DFT results

r2SCAN+U gives β-FeMoO4 (space group C2/m, no. 12) a cell volume per atom of 14 Å³/atom.
DFT-r2SCAN gives AlCr2S4 (space group Fd-3m) a cell volume per atom of 18 Å³/atom.
As measured, CuScO2 (R-3m) has a volume of 12.75 Å³/atom (diffraction). r2SCANh gives delafossite CuScO2 (space group R-3m, no. 166) a cell volume per atom of 13 Å³/atom.
DFT-r2SCAN gives MgAl2SnN4 (space group I-42m, no. 121) a cell volume per atom of 12 Å³/atom.
Experiment gives Ni3Sb (Pmmn) a volume of 13.02 Å³/atom (diffraction). DFT-r2SCAN gives orthorhombic Ni3Sb a cell volume per atom of 13 Å³/atom.
DFT-r2SCAN gives LaNiN (space group P42/mmc, no. 131) a cell volume per atom of 16 Å³/atom.
DFT-r2SCAN predicts that ThB2C2 (space group P4/mbm, no. 127) has a cell volume per atom of 11 Å³/atom.
DFT-r2SCAN predicts that Ti3CN2 (space group P-3m1, no. 164) has a cell volume per atom of 10 Å³/atom.
In the lab, NdScO3 (Pnma) shows a volume of 12.91 Å³/atom (diffraction). r2SCAN+U gives NdScO3 (space group Pnma) a cell volume per atom of 13 Å³/atom.
r2SCAN+U gives Ni5GeO4(BO3)2 (space group Pnma, no. 62) a cell volume per atom of 9 Å³/atom.
DFT-r2SCAN gives Ti3GaO (space group Cmcm, no. 63) a cell volume per atom of 13 Å³/atom.
DFT-r2SCAN predicts that V12Al3C8 (space group P63/mcm, no. 193) has a cell volume per atom of 11 Å³/atom.